Computed values

formula  symmetry  case  method  result  experimental value
hexagonal Ni5O4S  P6_3/mmc  compare: mixture  DFT (PBEsol)  PBEsol equilibrium volume 9.44 A^3/atom; E_f (PBEsol) -0.538 eV/atom; highest PBEsol on-site magnetic moment 1.29 Bohr magnetons  -
cubic Li2NiSi  F-43m  compare: mixture  DFT (PBEsol)  PBEsol equilibrium volume 11.21 A^3/atom; E_f (PBEsol) -0.381 eV/atom  -
InAlO3  Pnma  compare: mixture  DFT (PBEsol)  PBEsol equilibrium volume 9.83 A^3/atom; E_f (PBEsol) -2.330 eV/atom  -
cubic Fe2CoNi  Fm-3m  compare: mixture  DFT (PBEsol)  PBEsol equilibrium volume 11.02 A^3/atom; E_f (PBEsol) 0.072 eV/atom; highest PBEsol on-site magnetic moment 2.70 Bohr magnetons  -
In5Pb2Te2  P4/nmm  compare: mixture  DFT (PBEsol)  PBEsol equilibrium volume 29.38 A^3/atom; E_f (PBEsol) -0.127 eV/atom  -
monoclinic NiGeO3  P2_1/c  compare: mixture  DFT (PBEsol)  PBEsol equilibrium volume 10.93 A^3/atom; E_f (PBEsol) -1.247 eV/atom; highest PBEsol on-site magnetic moment 1.54 Bohr magnetons  -
monoclinic Rb2NaBiF6  P2_1/c  compare: mixture  DFT (PBEsol)  PBEsol equilibrium volume 18.20 A^3/atom; E_f (PBEsol) -2.642 eV/atom  Rb2NaBiF6 (Fm-3m): volume 18.24 Å³/atom (diffraction)
rhombohedral In3SnO6  R-3  compare: mixture  DFT (PBEsol)  PBEsol equilibrium volume 13.52 A^3/atom; E_f (PBEsol) -1.554 eV/atom  -
K7GeO4(PO4)  P21  compare: mixture  DFT (PBEsol)  PBEsol equilibrium volume 17.68 A^3/atom; E_f (PBEsol) -1.937 eV/atom  -
Pb4Bi2Te  R-3m  compare: mixture  DFT (PBEsol)  PBEsol equilibrium volume 33.44 A^3/atom; E_f (PBEsol) -0.037 eV/atom  -
hexagonal HgWS2  P-6m2  compare: mixture  DFT (PBEsol)  PBEsol equilibrium volume 19.72 A^3/atom; E_f (PBEsol) -0.660 eV/atom  -
B1 zirconium(III) nitride  -  compare: structure  DFT (PBEsol)  PBEsol equilibrium volume 11.79 A^3/atom; E_f (PBEsol) -1.933 eV/atom  volume 11.99 Å³/atom (diffraction), formation enthalpy -87 kcal/mol (298 K)